First-principles data

ScCu<sub>2</sub>AlO<sub>4</sub> (P-3m1, No. 164) was studied in SevenNet-l3i5+D3(BJ) (machine-learned potential), where its mean atomic volume equals 11.3 Å3/atom.
Within r2SCAN, SrTiO<sub>3</sub> (strontium titanate) (P6<sub>3</sub>/mmc, No. 194) (-1% uniaxial strain parallel to [1-100]) is found to have a mean atomic volume of 12.3 Å3/atom. Measurements on unstrained SrTiO3 (Pm-3m) find a volume of 11.91 Å³/atom (diffraction).
Hf<sub>3</sub>Ge<sub>3</sub>Si<sub>6</sub>N<sub>16</sub> (P1, No. 1) was studied in PET-OMat-S+D3(BJ) (machine-learned potential), where its mean atomic volume equals 12.3 Å3/atom.
HfWO<sub>4</sub> (Pc, No. 7) (+1.6% isotropic strain within the (010) plane) was studied in PET-MAD-S 1.6 (machine-learned potential), where its mean atomic volume equals 11.1 Å3/atom.
Sr<sub>2</sub>PtO<sub>2</sub>S<sub>2</sub> (Imm2, No. 44) was studied in vdW-DF-C09, where its mean atomic volume equals 18.6 Å3/atom.
Within MACE-MPA-0 (machine-learned potential), InGaNSb (R3m, No. 160) (+1.6% isotropic strain within the (0001) plane) is found to have a mean atomic volume of 22.7 Å3/atom.
Within LDA, Ba<sub>2</sub>TiSnO<sub>6</sub> (P4/mmm, No. 123) (-1.5% isotropic strain within the (001) plane) is found to have a mean atomic volume of 12.8 Å3/atom.
Within PBE, Al3GaN4 (P3m1) (at 4.5 GPa) is found to have a mean atomic volume of 10.7 Å3/atom.
Within PET-MAD-S 1.6 (machine-learned potential), Te (tellurium) (Pm-3m, No. 221) (-2% isotropic strain within the (001) plane) is found to have a mean atomic volume of 31.5 Å3/atom. In the lab, unstrained Te (P3121) shows a volume of 33.94 Å³/atom (diffraction).
TiGe (F-43m, No. 216) was studied in LDA, where its mean atomic volume equals 23.2 Å3/atom.
MgTiCl<sub>3</sub> (Cmcm, No. 63) was studied in PBEsol (remark: doubtful: it relaxed to a cell whose proportions differ from the given one's by over 8%), where its mean atomic volume equals 20.0 Å3/atom.
orthorhombic tridymite (SiO2) (C2221) (-1% uniaxial strain along [010]) was studied in Tersoff (force field), where its mean atomic volume equals 15.7 Å3/atom. In the lab, unstrained SiO2 (C2221) shows a volume of 15.08 Å³/atom (diffraction).
Within PET-OMat-S (machine-learned potential), AuAg<sub>2</sub>CuIn<sub>12</sub> (Pmm2, No. 25) (+0.8% isotropic strain within the (100) plane) is found to have a mean atomic volume of 25.7 Å3/atom.
TiIrCoAl (P4mm) was studied in r2SCAN, where its mean atomic volume equals 13.3 Å3/atom.
CuPt-ordered InAlP2 (R3m) (+1.5% uniaxial strain along [11-20]) was studied in rev-vdW-DF2, where its mean atomic volume equals 23.6 Å3/atom.
InAl<sub>2</sub>As<sub>3</sub> (I-4m2, No. 119) was studied in GFN1-xTB (tight binding) (remark: doubtful: it relaxed to a cell whose proportions differ from the given one's by over 8%), where its mean atomic volume equals 23.0 Å3/atom.
Ba<sub>2</sub>PbTiO<sub>6</sub> (P4/mmm, No. 123) was studied in MACE-MPA-0 (machine-learned potential), where its mean atomic volume equals 14.8 Å3/atom.
Within rev-vdW-DF2, 1T-tantalum diselenide is found to have a mean atomic volume of 21.8 Å3/atom. In experiments on TaSe2 (P63/mmc), the volume is 21.67 Å³/atom (diffraction).
Within r2SCAN, Ga<sub>2</sub>NAs (P3m1, No. 156) is found to have a mean atomic volume of 16.8 Å3/atom.
Within LDA, SnGeSeTe (Pm, No. 6) (under 1 GPa pressure) is found to have a mean atomic volume of 25.7 Å3/atom.
PbZrS3 (Pnma) (-3.6% biaxial strain in the (010) plane) was studied in PET-OMAD-S (machine-learned potential), where its mean atomic volume equals 21.9 Å3/atom. Experimentally, unstrained PbZrS3 (Pnma) has a volume of 23.63 Å³/atom (diffraction).
In<sub>2</sub>GaN<sub>3</sub> (P3m1, No. 156) was studied in PET-MAD-S 1.6 (machine-learned potential), where its mean atomic volume equals 14.2 Å3/atom.
Within GFN1-xTB (tight binding), ZrTiS<sub>4</sub> (P-4m2, No. 115) is found to have a mean atomic volume of 18.6 Å3/atom.
TaTi<sub>2</sub>Si<sub>3</sub>C<sub>6</sub> (P3m1, No. 156) was studied in PET-MAD-S 1.6 (machine-learned potential), where its mean atomic volume equals 11.9 Å3/atom.